* Sr2Zn3Al5 (P-4m2): PET-MAD-S 1.6 (machine-learned potential) (remark: without LO-TO splitting) ω<sub>max</sub>(Γ) 330 cm-1
* tetragonal Hf<sub>3</sub>Te<sub>2</sub> (I4/mmm): rev-vdW-DF2 cell volume per atom 25.3 A^3/atom
* cubic Mg<sub>2</sub>NiAu (Fm-3m): MS2 cell volume per atom 15.4 A^3/atom
* tetragonal Cs<sub>2</sub>CuAgPo<sub>2</sub> (P-4m2): r2SCAN cell volume per atom 36.8 A^3/atom
* tetragonal Y<sub>3</sub>RuNi<sub>2</sub> (P4/mmm): HSE06 cell volume per atom 19.3 A^3/atom
* tetragonal In<sub>2</sub>NAs (P-4m2), -2.4% equibiaxial strain in (001), other strain components zero: PBEsol+SOC theoretical electronic band gap 0.00 eV
* rhombohedral ordered Mg<sub>0.75</sub>Hg<sub>0.25</sub>Te (R3m): r2SCAN theoretical direct band gap 1.080 eV
* defect chalcopyrite CdAl2Se4 (I-4): DD-r²SCANH theoretical direct band gap 3.669 eV; vs experiment: band gap 3.08 eV (13 K, optical energy gap)
* orthorhombic NbV<sub>3</sub>Ni<sub>8</sub> (Immm), +1% equibiaxial strain in (001), other strain components zero: r2SCAN mean nearest-neighbor separation 2.453 Å, d<sub>min</sub>(Nb–first shell) 2.512 Å, longest center-to-vertex distance in the Nb coordination polyhedron 2.624 Å
* HfO2 (Pca21), -2% biaxial strain in the (001) plane: r2SCAN (remark: without LO-TO splitting) ω<sub>max</sub>(Γ) 772 cm-1; vs experiment: unstrained HfO2 (P21/c): highest zone-centre phonon 773 cm⁻¹ (Raman scattering)
* Ti2Cr2C3 (C2/m): PBEsol formation energy per atom -0.60 eV per atom
* tetragonal SrCuSi (P4/nmm): HSE12s average DOS within approximately ±0.2 eV of the Fermi level 0.394 states/eV per atom